{"compound": "tetragonal Ca₂TiSnO₆", "space_group": "P4mm", "method": "rVV10", "remark": "without LO-TO splitting", "highest-frequency Γ mode without LO–TO splitting [1/cm]": 806}
{"compound": "PtPdS₄", "system": "freestanding sheet", "method": "DFT-PBEsol", "electron effective mass [mₑ]": 0.41}
{"compound": "hexagonal NbTe", "space_group": "P6₃/mmc", "method": "DFT-r2SCAN", "density of states within about 0.4 eV of the Fermi energy [states/eV per atom]": 0.640}
{"compound": "hexagonal MgLaTl", "space_group": "P6̄2m", "system": "uniaxially strained by -1.6% along [112̄0]", "lab value": "unstrained MgLaTl (P-62m): volume 28.07 Å³/atom (diffraction)", "method": "PET-OMAD-S (machine-learned potential)", "V/N [Å³/atom]": 27}
{"compound": "LaLuSc2O6", "space_group": "Pm", "method": "DFT-PBE", "remark": "doubtful", "electron effective mass [mₑ]": 1.44}
{"compound": "hexagonal TaLiS₂", "space_group": "P6₃/mmc", "method": "DFT-r2SCAN", "ΔH_f [eV/atom]": -1.2}
{"compound": "tetragonal Cs₄F₂ICl", "space_group": "P4/mnc", "method": "DFT-r2SCAN", "calculated energy band gap [eV]": 4.5}
{"compound": "monoclinic FePtNi₂", "space_group": "P2/m", "method": "MACE-MPA-0 (machine-learned potential)", "Hill-averaged shear modulus G_H [GPa]": 94.25, "isotropic Young's modulus in the Voigt–Reuss–Hill (VRH) scheme [GPa]": 246.7}
{"compound": "Sr2HfTiO6", "space_group": "Amm2", "method": "DFT-PBE", "longest Sr bond length in the first coordination shell [angstrom]": 3.153}
{"compound": "Sb2TeSe", "space_group": "R-3m", "method": "optB88-vdW", "remark": "doubtful: it relaxed to a cell whose proportions differ from the given one's by over 8%; without LO-TO splitting", "highest-frequency Γ mode without LO–TO splitting [1/cm]": 123}
{"compound": "Pb2FeNbO6", "space_group": "P4/mmm", "system": "-1.5% biaxial strain in the (100) plane", "lab value": "unstrained PbFe0.5Nb0.5O3 (alloy, rhombohedral perovskite, R3): ordered moment 2.55 μB (polycrystal, for Fe, 4.2 K, neutron diffraction)", "method": "DFT-PBEsol", "density of states within about 0.2 eV of the Fermi energy [states/eV per atom]": 0.335, "spin polarisation in the vicinity of the Fermi level [%]": -50.51, "highest spin magnetic moment among all atomic sites [μB]": 2.731, "elastic strain energy [meV/atom]": 5.888, "average in-plane stress (tensile positive) [GPa]": -4.529}
{"compound": "VMn", "space_group": "Pm-3m", "system": "-3% biaxial strain in the (001) plane", "method": "DFT-r2SCAN", "electronic density of states at the Fermi level N(E_F) [states/eV per atom]": 0.260, "average Fermi velocity [10⁵ m/s]": 6.078, "elastic strain energy [meV/atom]": 40.91, "average in-plane stress (tensile positive) [GPa]": -19.18}
{"compound": "orthorhombic Pb₂ScNbO₆", "space_group": "Pmm2", "method": "MACE-MPA-0 (machine-learned potential)", "remark": "without LO-TO splitting", "highest-frequency Γ mode without LO–TO splitting [1/cm]": 708}
{"compound": "VReS₄", "system": "freestanding sheet, uniaxially strained by +1.5% along a shortest lattice vector", "method": "DFT-HSE06", "E_vac − E_CBM [eV]": 4.5}
{"compound": "trigonal PbSi₂C₃", "space_group": "P3m1", "method": "DFT-PBEsol", "calculated minimum direct band gap [eV]": 1.233}
{"compound": "tetragonal KCoF₃", "space_group": "P4/mmm", "system": "at 3 GPa", "lab value": "KCoF3 (P4/mmm) at ambient pressure: ordered moment 3.33 μB (powder, for Co, neutron diffraction)", "method": "DFT (LDA)", "density of states within about 0.4 eV of the Fermi energy [states/eV per atom]": 0.709, "highest spin magnetic moment among all atomic sites [μB]": 2.558}
{"compound": "monoclinic AgCu₄As₃S₄", "space_group": "Pm", "system": "-0.75% isotropic strain within the (001) plane", "method": "DFT-PBE", "V/N [Å³/atom]": 20}
{"compound": "cubic CuF", "space_group": "Fm3̄m", "method": "DFT-PBEsol", "D_calc [g/cc]": 6.101, "⟨d_NN⟩ [angstrom]": 2.240, "unit-cell parameter a [angstrom]": 4.479, "average of the 6 shortest interatomic distances from the Cu site [angstrom]": 2.240}
{"compound": "Ca2RuTaO6", "space_group": "I4/m", "method": "DFT-PBE", "D_calc [g/cc]": 6.265, "⟨d_NN⟩ [angstrom]": 2.085, "unit-cell parameter a [angstrom]": 5.513, "unit-cell edge length c [angstrom]": 7.991, "average of the 6 shortest interatomic distances from the Ru site [angstrom]": 2.029}
{"compound": "tetragonal CrMoO₆", "space_group": "P4/mmm", "system": "keeping the WMoO₆ lattice", "method": "DFT-PBEsol", "⟨d_NN⟩ [angstrom]": 1.881, "average of the 6 shortest interatomic distances from the Cr site [angstrom]": 1.883}
{"compound": "orthorhombic In₂Al₂PBi₃", "space_group": "Pmm2", "method": "DFT-PBEsol", "unit-cell parameter a [angstrom]": 4.468, "cell length b [angstrom]": 8.895, "unit-cell edge length c [angstrom]": 6.298, "D_calc [g/cc]": 6.247, "⟨d_NN⟩ [angstrom]": 2.619}
{"compound": "filled skutterudite LaRu₄As₁₂", "method": "DFT-PBE", "ΔH_f [eV/atom]": -0.5}
{"compound": "h-BN", "system": "+1.5% isotropic strain within the (0001) plane", "method": "GFN1-xTB (tight binding)", "elastic strain energy [meV/atom]": 13.36, "average in-plane stress (tensile positive) [GPa]": 15.03}
{"compound": "rhombohedral ordered IrGe₀.₂₅Si₀.₇₅", "space_group": "R3", "method": "MACE-MPA-0 (machine-learned potential)", "Hill-averaged shear modulus G_H [GPa]": 94.41, "isotropic Young's modulus in the Voigt–Reuss–Hill (VRH) scheme [GPa]": 253.9, "second-order elastic constant C11 [GPa]": 410.2, "second-order elastic constant C12 [GPa]": 206.2, "second-order elastic constant C13 [GPa]": 203.2, "second-order elastic constant C33 [GPa]": 403.5}
{"compound": "trigonal Li₂ZrN₂", "space_group": "P3̄m1", "system": "uniaxially strained by +3% along [112̄0]", "method": "GW (G₀W₀@PBE)", "calculated minimum direct band gap [eV]": 3.349}
{"compound": "ZrSi7C8", "space_group": "Pm", "method": "DFT-PBEsol", "remark": "doubtful", "electron effective mass [mₑ]": 0.48}
{"compound": "3R-CuAlO₂", "lab value": "electronic permittivity 3.6 (single crystal, along c, refractive index from interference fringes)", "method": "DFT-PBEsol", "lowest optical-branch frequency at the BZ center (negative for an imaginary mode) [1/cm]": 154.8, "average electronic part of the relative permittivity": 5.652}
{"compound": "orthorhombic VNbO₄", "space_group": "Cmmm", "system": "+3.6% isotropic strain within the (001) plane", "method": "DFT-PBEsol", "density of states within about 0.2 eV of the Fermi energy [states/eV per atom]": 0.522, "spin polarisation in the vicinity of the Fermi level [%]": 76.70, "highest spin magnetic moment among all atomic sites [μB]": 1.406, "elastic strain energy [meV/atom]": 30.78, "average in-plane stress (tensile positive) [GPa]": 12.67}
{"compound": "hexagonal ordered W₀.₅Mo₀.₅SSe", "space_group": "P6̄m2", "method": "r2SCAN+D3(BJ)-ATM", "ΔH_f [eV/atom]": -0.9}
{"compound": "trigonal CoCuAl₃", "space_group": "P3m1", "system": "+1% isotropic strain within the (112̄0) plane", "method": "EAM (force field)", "elastic strain energy [meV/atom]": 0.548, "average in-plane stress (tensile positive) [GPa]": 0.514}
{"compound": "cubic BaSrZrNbO₆", "space_group": "F4̄3m", "method": "AM05", "density of states within about 0.2 eV of the Fermi energy [states/eV per atom]": 0.202}
{"compound": "trigonal ordered AlAs₀.₅P₀.₅", "space_group": "P3m1", "method": "GW (G₀W₀@PBE)", "calculated minimum direct band gap [eV]": 2.566}